DFT results

compound & symmetry & system & method & remark & highest Γ-point phonon frequency [cm-1] & experiment \\
\hline
CdZnTe2 & R3m & - & r2SCAN meta-GGA & without LO-TO splitting & 184 & - \\
Al$_{3}$P$_{2}$As & Imm2 & - & GFN1-xTB (tight binding) & without LO-TO splitting & 402 & - \\
AlGaInSb$_{3}$ & Cc & - & r2SCAN meta-GGA & without LO-TO splitting & 311 & - \\
ordered ZnS$_{0.5}$Se$_{0.5}$ & P-4m2 & +2.4% (001) biaxial strain & DFT (PBEsol) & without LO-TO splitting & 301 & - \\
CaCO3 & Ama2 & - & DFT (PBEsol) & without LO-TO splitting & 1544 & CaCO3 (Pnma): highest zone-centre phonon 1575 cm⁻¹ (298 K, Raman spectroscopy) \\
Cu$_{2}$YLaS$_{4}$ & P-3m1 & +1.5% biaxial (11-20) strain at constant perpendicular cell length & DFT (PBEsol) & without LO-TO splitting & 418 & - \\
Mg2Ga3 & R-3m & - & PET-OMat-S (machine-learned potential) & without LO-TO splitting & 252 & - \\
CuYP$_{2}$ & I-4m2 & - & PET-OMat-S (machine-learned potential) & without LO-TO splitting & 403 & - \\
PtRhW & Imm2 & - & HSE06 hybrid DFT & without LO-TO splitting & 220 & - \\
Mo2Ge3 & I4/mmm & - & DFT (PBEsol) & without LO-TO splitting & 238 & - \\
SnSb$_{2}$Te$_{4}$ & R-3m & uniaxial strain ε = -1.5% along [1-100] & DFT-LDA & without LO-TO splitting & 167 & unstrained SnSb2Te4 (rhombohedral septuple-layer, R-3m): highest zone-centre phonon 162.4 cm⁻¹ (single crystal, 300 K, Raman) \\
ordered PtS$_{0.5}$Se$_{0.5}$ & P-4m2 & uniaxial strain ε = -3% along [110] & SG4 & without LO-TO splitting & 434 & - \\
BaCa2SeO6 & R-3 & -1% biaxial strain in the (0001) plane & HSE06 hybrid DFT & without LO-TO splitting & 728 & - \\
BeHF & I212121 & - & r2SCAN+D3(BJ) & without LO-TO splitting & 2059 & - \\
Sc4PtAg3 & P4/mmm & - & DFT (PBEsol) & without LO-TO splitting & 253 & - \\
AgBaP & I4$_{1}$md & - & r2SCAN meta-GGA & without LO-TO splitting & 273 & - \\
InBrI$_{2}$ & Cm & - & PET-OMAD-S+D3(BJ) (machine-learned potential) & without LO-TO splitting & 243 & - \\
Pd$_{3}$W & I4/mmm & uniaxial strain ε = +1% along [110] & PET-OMAD-S (machine-learned potential) & without LO-TO splitting & 217 & - \\
N & P-1 & - & rVV10 & doubtful: the differences between the cells may be largely numerical noise or rounding; without LO-TO splitting & 2364 & N2 (Pa-3): highest zone-centre phonon 2328 cm⁻¹ (Raman) \\
B$_{7}$P$_{3}$As$_{2}$Sb$_{2}$ & R3m & - & PET-OMat-S (machine-learned potential) & without LO-TO splitting & 770 & - \\
L10 CuAu & P4/mmm & uniaxial strain ε = -1.6% along [001] & HSE06 hybrid DFT & without LO-TO splitting & 188 & - \\
TiAl$_{2}$CaO$_{6}$ & R3 & - & MACE-MPA-0 (machine-learned potential) & without LO-TO splitting & 725 & - \\
Mg$_{2}$Ti$_{3}$ & R-3m & -1.6% (0001) biaxial strain & DFT (PBEsol) & without LO-TO splitting & 311 & - \\
VRu3 & Pmm2 & - & MACE-MPA-0 (machine-learned potential) & without LO-TO splitting & 195 & - \\